With r2SCAN, we obtain for Na<sub>2</sub>TlW<sub>2</sub>Mo<sub>2</sub>O<sub>12</sub> [Cm] a formation energy per atom of -2.07 eV/atom.
With r2SCAN, we obtain for HfSiO<sub>4</sub> (hafnium(IV) silicate) [I4<sub>1</sub>/amd] (temperature: 300) a LTC in the direction of easiest heat flow at 300 K from the phonon Boltzmann equation at the r2SCAN level of 22.19 W/(m K), a directionally averaged lattice thermal conductivity κ<sub>l</sub> at 300 K for a monoisotopic composition (Peierls–Boltzmann equation, r2SCAN) of 20.42 W/(m K), a four-phonon contribution to the total scattering rate of heat-carrying phonons at 300 K (BTE, r2SCAN) of 3.3 %, a phonon MFP at 50% of cumulative κ<sub>L</sub> at 300 K from the Boltzmann transport equation with r2SCAN of 88.2 nm, a lattice thermal conductivity κ<sub>a</sub> at 300 K from r2SCAN BTE calculations of 19.33 W/(m K) and a component of the lattice thermal conductivity tensor along b at 300 K (DFT-r2SCAN, BTE) of 19.33 W/(m K). In the lab, it shows a thermal conductivity of 11 W/(m K) (polycrystal, 295 K).
With r2SCAN, we obtain for Li<sub>2</sub>InO [P-3m1] a formation energy per atom of -1.44 eV/atom.
With r2SCAN, we obtain for a (110) slab of SrW<sub>4</sub>C<sub>4</sub> [I4/m] a work function φ of 1.64 eV.